DFT results

L10 CoPt [P4/mmm] by LAK -> volume 14 Å³ per atom [experimental value: volume 13.34 Å³/atom (diffraction)]
Pb2MgS3 [No. 71] by r2SCAN+rVV10+SOC (remark: doubtful: it includes the strain energy of another functional's geometry) -> formation energy -0.9 eV per atom